1. Pd1 Pt1 Se1 Te3 in P3m1, sheet, 2-layer-thick film: rVV10 calculated energy gap 0.00 eV
2. corundum-type V2O3 in R-3c, (10-11) surface, 4.0 Å film: DFT-PBEsol calculated energy gap 0.00 eV; vs expt.: bulk V2O3 (C2/c): band gap = 0.6 eV (at an unstated temperature)
3. Sc1 V2 in I4/mmm, (110) slab, 9.0 Å slab: DFT (LDA) calculated energy gap 0.00 eV
4. Al4 Ir1 Ni1 Rh2 in R-3m, (10-10) slab, 6.0 Å slab: HISS calculated energy gap 0.00 eV
5. Co3 Ge3 Ti2 W1 in Amm2: DFT (LDA) calculated energy gap 0.00 eV
6. InNiO3 in R3c: HISS calculated energy gap 0.00 eV
7. Fe1 Ge2 in I4/mcm, (100) slab, 11.6 Å slab: DFT-HSE06 calculated energy gap 0.00 eV; vs expt.: bulk Fe1 Ge2 (I4/mcm): band gap = 0 eV (metallic, no gap)
8. IrNiCuAg4 in Cm: r2SCAN+rVV10 calculated energy gap 0.00 eV
9. wurtzite CdTe: mBJ calculated energy gap 1.77 eV; vs expt.: CdTe (P63mc): band gap = 1.47 eV (film, UV-Vis absorption)
10. chalcopyrite CuGaTe2, (110) slab, 8.5 Å slab: DFT-HSE06 calculated energy gap 1.60 eV; vs expt.: bulk CuGaTe2 (I-42d): band gap = 1.2 eV
11. Mn1 Nb1 Ru2 in C2/m: DFT-HSE06 calculated energy gap 0.00 eV
12. Ca1 Cu1 Ru1 Si2, (100) film, ≈8 Å thick, Ca → La substitution at the outermost Ca sites: BLYP calculated energy gap 0.00 eV
13. Cu2 Ga1 Ge1 La1 in P4/nmm, (100) slab, 4.2 Å slab: DFT-HSE06 calculated energy gap 0.00 eV
14. HgS in Pmn21: DFT-HSE06 calculated energy gap 1.30 eV; vs expt.: HgS (hexagonal, P3121): band gap = 2.0 eV (300 K)
15. Pt4 Rh3 Ru2 in C2/m: DFT-HSE06 calculated energy gap 0.00 eV
16. Bi1 Ca1 Cu1 in P-62m, (10-10) slab, 12.4 Å slab: HISS (remark: doubtful) calculated energy gap 0.20 eV
17. Cu3 Pt1 in I4/mmm, (100) slab, 3.7 Å slab: DFT-HSE06 calculated energy gap 0.00 eV; vs expt.: bulk Cu3 Pt1 (disordered fcc (A1), Fm-3m): band gap = 0 eV (metallic, no gap)
18. TiPt3Si6 in P3m1: r2SCAN+SOC calculated energy gap 0.00 eV
19. Pb3 S4 Se1 Sn2 in I4mm, (110) slab, 11.7 Å slab: HISS calculated energy gap 1.27 eV
20. Ag2 Cu1 Mg1 in I4/mmm, (100) slab, 4.0 Å slab: HSE03 calculated energy gap 0.00 eV
21. CaMnNiP2 in I-4m2, (100) surface, 5.7 Å film: DFT-HSE06 calculated energy gap 0.00 eV
22. Y3C, (11-20) film, about 7 Å thick, with Lu for the outermost Y: HISS+SOC calculated energy gap 0.00 eV
23. IrCo in P-3m1, (10-11) surface, 6.6 Å film: HISS calculated energy gap 0.00 eV
24. Co5 Ta1 Ti6 in Immm, (001) slab, 12.6 Å slab: DFT-PBEsol calculated energy gap 0.00 eV
25. Ag1 Mg1 Sc4, (101) film, thickness t ≈ 13 Å: OFR2 calculated energy gap 0.00 eV
26. Ir1 Si3 Y1 in I4mm, (100) slab, 8.3 Å slab: r2SCAN+SOC calculated energy gap 0.00 eV
27. As1 Sc5 Se5 in C2/m, (010) slab, 8.1 Å slab: DFT-HSE06 calculated energy gap 0.00 eV
28. Pb6 S5 Te1 in C2/m: OFR2 calculated energy gap 0.56 eV
29. Pb3 S1 Se1 Te1 in C2/m: HISS calculated energy gap 0.86 eV
30. Al1 Mg2 Na1 Se4 in I-42m, (100) slab, 12.6 Å slab: DFT-HSE06 calculated energy gap 2.53 eV
31. Mg2Sc6O in Fm-3m, (111) surface, 20.8 Å film: DFT-HSE06 calculated energy gap 0.00 eV
32. Ba1 La5 Sb6 in C2/m, (010) slab, 13.9 Å slab: DFT-HSE06 calculated energy gap 0.00 eV